bcc wolfram; GGA-PBE; near-Fermi-level density of states (DOS, window half-width ≈ 0.2 eV) 0.448 states/eV per atom; mean magnitude of the group velocity on the Fermi surface 8.003 10⁵ m/s; Voigt–Reuss–Hill shear modulus 149.6 GPa; aggregate Young's modulus Y (VRH) 385.8 GPa; elastic tensor component C11 513.2 GPa; elastic tensor component C12 202.0 GPa; vs measured: shear modulus 150 GPa (approximate), Young's modulus 387 GPa (bcc alpha-W, surface Brillouin spectroscopy), C11 523 GPa (single crystal, 293 K), C12 204.37 GPa (cubic, single crystal, 297 K)
fluorite-type PtSn2; RPBE; near-Fermi-level density of states (DOS, window half-width ≈ 0.2 eV) 0.366 states/eV per atom; mean magnitude of the group velocity on the Fermi surface 8.914 10⁵ m/s
FePtNi4 intermetallic (space group P3m1), +0.5% biaxial strain in the (0001) plane; GGA-PBE; near-Fermi-level density of states (DOS, window half-width ≈ 0.2 eV) 1.403 states/eV per atom; spin polarization near E_F -73.64 %; maximum local spin moment 2.579 μ_B
L10 iron palladium, at 2.5 GPa; r²SCAN; near-Fermi-level density of states (DOS, window half-width ≈ 0.2 eV) 0.603 states/eV per atom; mean magnitude of the group velocity on the Fermi surface 5.111 10⁵ m/s; spin polarization near E_F -58.72 %; maximum local spin moment 3.211 μ_B; vs measured: FePd (P4/mmm) at ambient pressure: ordered moment 3.01 μB (for Fe, extrapolated from room temperature to 0 K, by neutron diffraction)
PbTiO2Te (space group I4mm); rev-vdW-DF2; near-Fermi-level density of states (DOS, window half-width ≈ 0.2 eV) 0.278 states/eV per atom
zinc germanium diarsenide (space group R3m), +5.4% shear strain between [1-100] and [0001]; rSCAN (remark: doubtful: the k-mesh, or the interpolation on it, may be too coarse); near-Fermi-level density of states (DOS, window half-width ≈ 0.2 eV) 0.126 states/eV per atom
titanium rhenium germanide (TiReGe) (space group P-62m); GGA-PBE; near-Fermi-level density of states (DOS, window half-width ≈ 0.2 eV) 0.237 states/eV per atom
Mn3Co2Ni intermetallic (space group P4/mmm); LDA (VWN); near-Fermi-level density of states (DOS, window half-width ≈ 0.2 eV) 0.907 states/eV per atom; spin polarization near E_F 54.10 %; maximum local spin moment 3.123 μ_B
ordered Sn0.4Ge0.6 (space group Cm), +0.75% biaxial strain in the (001) plane; LDA; near-Fermi-level density of states (DOS, window half-width ≈ 0.2 eV) 0.064 states/eV per atom
tantalum molybdenum nitride (TaMoN2) (space group P-6m2), at 6 GPa; LDA; near-Fermi-level density of states (DOS, window half-width ≈ 0.2 eV) 0.390 states/eV per atom
tantalum tin telluride (TaSnTe4), two-dimensional (2D) nanosheet; LDA (remark: doubtful); near-Fermi-level density of states (DOS, window half-width ≈ 0.2 eV) 0.302 states/eV per atom
Fe6CoPt intermetallic (space group P4/mmm), -3.6% uniaxial strain along [110]; GGA-PBEsol; near-Fermi-level density of states (DOS, window half-width ≈ 0.2 eV) 0.649 states/eV per atom; spin polarization near E_F -43.64 %; maximum local spin moment 2.764 μ_B
Ga2S2Se (space group P-3m1), on the lattice of Al2S2Se; rev-vdW-DF2; near-Fermi-level density of states (DOS, window half-width ≈ 0.2 eV) 0.459 states/eV per atom
titanium monosilicide (space group Cmmm); GGA-PBE; near-Fermi-level density of states (DOS, window half-width ≈ 0.2 eV) 0.558 states/eV per atom
MgCu2 intermetallic (space group P6/mmm); r²SCAN (remark: doubtful); near-Fermi-level density of states (DOS, window half-width ≈ 0.2 eV) 0.375 states/eV per atom; mean magnitude of the group velocity on the Fermi surface 9.072 10⁵ m/s
SnCdSe2 (space group P4/mmm); AM05; near-Fermi-level density of states (DOS, window half-width ≈ 0.2 eV) 0.199 states/eV per atom; mean magnitude of the group velocity on the Fermi surface 7.338 10⁵ m/s
niobium(IV) sulfide, two-dimensional (2D) nanosheet; GFN1-xTB (tight binding); near-Fermi-level density of states (DOS, window half-width ≈ 0.2 eV) 1.477 states/eV per atom; mean in-plane stiffness (2D Young's modulus) 49.09 N/m
BaYAgCuO5 (space group P4mm), +1% biaxial strain in the (001) plane; GGA-PBE (remark: doubtful); near-Fermi-level density of states (DOS, window half-width ≈ 0.2 eV) 0.425 states/eV per atom
Ge7C (space group P-43m), +1.5% biaxial strain in the (001) plane; GFN1-xTB (tight binding); near-Fermi-level density of states (DOS, window half-width ≈ 0.2 eV) 0.098 states/eV per atom; E(ε) − E(0) 3.711 meV/atom; mean biaxial stress (tension positive) 1.799 GPa
LuRu5 intermetallic (space group P6/mmm); GGA-PBE; near-Fermi-level density of states (DOS, window half-width ≈ 0.2 eV) 1.786 states/eV per atom; spin polarization near E_F 0.29 %; maximum local spin moment 0.354 μ_B
palladium monosilicide (space group P213); LAK; near-Fermi-level density of states (DOS, window half-width ≈ 0.2 eV) 0.290 states/eV per atom
CoAgCu (space group Imm2), at 3 GPa; GGA-PBEsol; near-Fermi-level density of states (DOS, window half-width ≈ 0.2 eV) 1.364 states/eV per atom; mean magnitude of the group velocity on the Fermi surface 2.213 10⁵ m/s; spin polarization near E_F -78.23 %; maximum local spin moment 1.669 μ_B
face-centered cubic gold; GGA-PBE; near-Fermi-level density of states (DOS, window half-width ≈ 0.2 eV) 0.281 states/eV per atom; mean magnitude of the group velocity on the Fermi surface 13.50 10⁵ m/s; Voigt–Reuss–Hill shear modulus 20.59 GPa; aggregate Young's modulus Y (VRH) 59.01 GPa; elastic tensor component C11 162.2 GPa; elastic tensor component C12 137.9 GPa; vs measured: shear modulus 27 GPa (approximate value), Young's modulus 80 GPa, C11 186 GPa (fcc, single crystal, 298 K), C12 163 GPa (single crystal, 300 K)
TiNb3Li4 (space group Im-3m), -2% biaxial strain in the (111) plane; LDA; near-Fermi-level density of states (DOS, window half-width ≈ 0.2 eV) 0.523 states/eV per atom; E(ε) − E(0) 7.022 meV/atom; mean biaxial stress (tension positive) -3.678 GPa